Computed values

Ta2Be (space group I4/mcm) by DFT-PBEsol => c33 273.6 GPa, c44 144.0 GPa, νH 0.256, longitudinal sound velocity vl (polycrystalline) 4.964 km/s, aggregate shear-wave velocity VS 2.842 km/s, elastic-constant Debye temperature TD 385.8 K
YAg2B2C (space group I4/mmm) by DFT-PBEsol => c33 268.0 GPa, c44 34.92 GPa, orientationally averaged unscreened plasma frequency 4.958 eV, bare in-plane plasma frequency ωp,ab 5.084 eV, bare c-axis plasma frequency ωp,c 4.695 eV, orientation-averaged ρλ product 14.57 10⁻¹⁶ Ω m²
AlB2N3 (space group I-4m2) by PW91 => c33 595.0 GPa, c44 242.1 GPa, νH 0.196, Vickers hardness HV from an empirical formula 33.56 GPa, longitudinal sound velocity vl (polycrystalline) 13.16 km/s, aggregate shear-wave velocity VS 8.092 km/s
Zr2N2S (space group P-3m1) by DFT-PBEsol => c33 261.1 GPa, c44 101.3 GPa, νH 0.287, longitudinal sound velocity vl (polycrystalline) 7.066 km/s, aggregate shear-wave velocity VS 3.863 km/s, elastic-constant Debye temperature TD 529.3 K
TiMoN (space group I41md) by DFT-r2SCAN => c33 259.4 GPa, c44 98.10 GPa, orientationally averaged unscreened plasma frequency 3.240 eV, bare in-plane plasma frequency ωp,ab 3.531 eV, bare c-axis plasma frequency ωp,c 2.560 eV, orientation-averaged ρλ product 13.43 10⁻¹⁶ Ω m²
rhombohedral GeTe, +1% biaxial strain in the (0001) plane by DFT-PBEsol => c33 55.66 GPa, c44 33.76 GPa, energy difference ΔE with respect to the unstrained lattice 1.605 meV per atom, average of the two in-plane principal stresses (tension taken as positive) 0.971 GPa, νH 0.211, longitudinal sound velocity vl (polycrystalline) 3.625 km/s; vs measured: unstrained GeTe (R3m): Poisson's ratio = 0.27 (resonant ultrasound spectroscopy at room temperature), longitudinal speed of sound = 2.98 km/s (polycrystal, 300 K, resonant ultrasound)
ordered WGe0.5Si1.5 (space group P4mm) by DFT-PBEsol => c33 503.2 GPa, c44 197.3 GPa, orientationally averaged unscreened plasma frequency 2.772 eV, bare in-plane plasma frequency ωp,ab 2.608 eV, bare c-axis plasma frequency ωp,c 3.072 eV, orientation-averaged ρλ product 44.99 10⁻¹⁶ Ω m²
ordered Ga0.5Al0.5N (space group P4/mmm), +1.2% biaxial strain in the (001) plane by DFT-PBEsol => c33 423.7 GPa, c44 254.7 GPa, energy difference ΔE with respect to the unstrained lattice 3.175 meV per atom, average of the two in-plane principal stresses (tension taken as positive) 4.746 GPa, νH 0.198, longitudinal sound velocity vl (polycrystalline) 9.032 km/s
LaBr3 (space group P63/m), on the lattice of LaCl3 by DFT-PBEsol => c33 103.0 GPa, c44 45.38 GPa, νH 0.338, longitudinal sound velocity vl (polycrystalline) 4.003 km/s, aggregate shear-wave velocity VS 1.979 km/s, elastic-constant Debye temperature TD 224.0 K
InGaN2 (space group R3m) by DFT-PBEsol => c33 318.7 GPa, c44 59.43 GPa, νH 0.302, Vickers hardness HV from an empirical formula 10.62 GPa, longitudinal sound velocity vl (polycrystalline) 6.132 km/s, aggregate shear-wave velocity VS 3.268 km/s
WTaCuAl5 (space group P4/mmm) by DFT-PBEsol => c33 297.8 GPa, c44 106.9 GPa, νH 0.241, longitudinal sound velocity vl (polycrystalline) 5.969 km/s, aggregate shear-wave velocity VS 3.486 km/s, elastic-constant Debye temperature TD 468.2 K
MgAl2GeN4 (space group I-4) by DFT-PBEsol => c33 260.4 GPa, c44 150.6 GPa, νH 0.266, longitudinal sound velocity vl (polycrystalline) 9.051 km/s, aggregate shear-wave velocity VS 5.112 km/s, elastic-constant Debye temperature TD 759.8 K
BeZnSeTe (space group P3m1), -1.5% biaxial strain in the (0001) plane by DFT-PBEsol => c33 146.4 GPa, c44 27.01 GPa, energy difference ΔE with respect to the unstrained lattice 5.203 meV per atom, average of the two in-plane principal stresses (tension taken as positive) -2.230 GPa, νH 0.286, longitudinal sound velocity vl (polycrystalline) 4.632 km/s
SrZn2N2 (space group P-3m1) by DFT-PBE => c33 209.0 GPa, c44 77.00 GPa, νH 0.223, longitudinal sound velocity vl (polycrystalline) 5.930 km/s, aggregate shear-wave velocity VS 3.542 km/s, elastic-constant Debye temperature TD 486.9 K
B3N2As (space group I-4m2) by DFT-PBEsol => c33 520.3 GPa, c44 252.2 GPa, νH 0.161, Vickers hardness HV from an empirical formula 33.71 GPa, longitudinal sound velocity vl (polycrystalline) 10.93 km/s, aggregate shear-wave velocity VS 6.946 km/s
ScYAlN3 (space group P3m1) by DFT-PBEsol => c33 430.2 GPa, c44 127.3 GPa, νH 0.244, longitudinal sound velocity vl (polycrystalline) 8.605 km/s, aggregate shear-wave velocity VS 5.008 km/s, elastic-constant Debye temperature TD 738.6 K